Task: estimate the r²SCAN+rVV10 result for Cu2CrSe4 (I-42m) (+2% uniaxial strain along [001], other dimensions held).
Answer: mean NN distance 2.294 angstrom, d_min(Cu–first shell) 2.365 angstrom and distance from Cu to its farthest first-shell neighbor 2.365 angstrom

Q: What does r²SCAN give for monoclinic Fe₇Ga₃ (C2/m)?
A: The cell length a is 13.24 angstrom, the b-axis lattice constant is 3.655 angstrom, the lattice parameter c is 5.200 angstrom, the ρ_calc is 8.096 g cm⁻³, the mean NN distance is 2.549 angstrom and the ∠(a, c) of the conventional cell is 102.1 degrees.

Q: What does EAM (force field) give for monoclinic PdPt₄ (C2/m) (at 12 GPa)?
A: The volume per atom is 14.4 Å³/atom.

Q: What does PET-OMat-S (machine-learned potential) give for NbCu2Al (P63/mmc)?
A: The GH is 60.17 GPa, the Hill-averaged Young's modulus is 158.9 GPa, the elastic stiffness constant C11 is 222.0 GPa, the elastic stiffness constant C12 is 124.6 GPa, the elastic stiffness constant C13 is 93.82 GPa and the elastic stiffness constant C33 is 259.3 GPa.

Q: What does r²SCAN give for orthorhombic MnCo₂Ni₅ (Cmmm)?
A: The DOS within ~0.2 eV of EF is 0.832 states/eV per atom, the DOS spin polarization near EF is -63.91 % and the largest local spin magnetic moment μ_spin is 3.407 μ_B.

Q: What does HSE06+D3(BJ) give for cubic XeF₂ (Fm-3m) (remark: doubtful: it includes the strain energy of another functional's geometry)?
A: The structural energy difference relative to the I4/mmm form is 1206 meV/atom.

Task: estimate the PET-OMat-S (machine-learned potential) result for monoclinic Mo₃Se₂S₂ (C2/m).
Answer: GH 70.34 GPa, Hill-averaged Young's modulus 172.4 GPa, Hill-averaged Poisson ratio 0.225, longitudinal acoustic velocity (polycrystalline average) 5.384 km/s, S-wave velocity of the polycrystalline material 3.206 km/s and Debye temperature (elastic) 405.7 K

Task: estimate the HSE06+D3(BJ) result for monoclinic C₄H₈N₂OS (P2₁/c) (remark: without LO-TO splitting).
Answer: highest-frequency Γ mode without LO–TO splitting 3559 1/cm

Q: What does PBEsol give for cubic YMgAl₄ (F-43m)?
A: The DOS within ~0.2 eV of EF is 0.709 states/eV per atom.

Q: What does PBEsol give for Sr2PbO4 (I4/mmm)?
A: The lowest q = 0 optical phonon frequency ν_opt (minus sign if imaginary) is -64.96 1/cm, the relative permittivity εr (electronic contribution, averaged over directions) is 4.679 and the orientationally averaged refractive index in the long-wavelength limit is 2.163.

Q: What does PET-OMat-S (machine-learned potential) give for tetragonal Pb₆CdS₇ (I4/mmm)?
A: The volume per atom is 26.4 Å³/atom.

Q: What does r²SCAN+D3(BJ) give for HfZr2TaSe8 (P2/m) (+0.8% uniaxial strain along [100])?
A: The volume per atom is 24.5 Å³/atom.

Q: What does PET-MAD-S 1.6 (machine-learned potential) give for rhombohedral Ba₃Sn₂GeF₁₈ (R32) (remark: without LO-TO splitting)?
A: The highest-frequency Γ mode without LO–TO splitting is 623 1/cm.

Q: What does r²SCAN+rVV10 give for monoclinic ordered HfS₀.₅Se₁.₅ (Pm)?
A: The volume per atom is 24.5 Å³/atom.

Task: estimate the r²SCAN result for cubic Sr₂AlNbO₆ (Fm-3m) (+3% isotropic strain within the (001) plane) (remark: doubtful).
Answer: mh* (harmonic average over directions) 1.225 m_e

Task: estimate the rev-vdW-DF2 result for monoclinic ordered PtSSe₀.₅Te₀.₅ (P2₁/m) (at 1 GPa).
Answer: DOS within ~0.4 eV of EF 0.294 states/eV per atom

Task: estimate the r²SCAN result for monoclinic PbHg₂S₃ (Cc).
Answer: CBM effective mass 0.32 m_e

Q: What does PBEsol give for tetragonal Cr₅Ir (P4/mmm) (at 4 GPa) (remark: doubtful)?
A: The magnetic moment is 0.08 Bohr magnetons per atom.

As measured, unstrained LaC2 (I4/mmm) has a band gap of 0 eV (a metal, no gap).
Task: estimate the LDA (VWN) result for cubic LaC₂ (Fm-3m) (in the LaN₂ lattice).
Answer: computed band gap Eg 0.00 eV

Task: estimate the LDA result for orthorhombic Sc₂RhCoGa₄ (Amm2).
Answer: DOS within ~0.2 eV of EF 0.714 states/eV per atom

Task: estimate the HSE06 result for Fe4Ge (I4/m) (spins parallel).
Answer: magnetic moment 2.19 Bohr magnetons per atom

Q: What does PBEsol give for rhombohedral Co₃CuAl₃ (R3m) (-1.5% [0001] uniaxial strain) (remark: doubtful)?
A: The DOS within ~0.2 eV of EF is 0.721 states/eV per atom, the DOS spin polarization near EF is -35.02 %, the largest local spin magnetic moment μ_spin is 1.692 μ_B, the energy difference ΔE with respect to the unstrained lattice is 2.323 meV/atom and the applied uniaxial stress (σ > 0 for tension) is -4.151 GPa.

Q: What does PET-OMat-S (machine-learned potential) give for CSe2 (Pa-3) (remark: doubtful: it includes the strain energy of another functional's geometry)?
A: The structural energy difference relative to the Pbcn form is -3.99 meV/atom.

Task: estimate the PBEsol result for tetragonal Zn₂AlO₄ (I4/mmm).
Answer: volume per atom 10.0 Å³/atom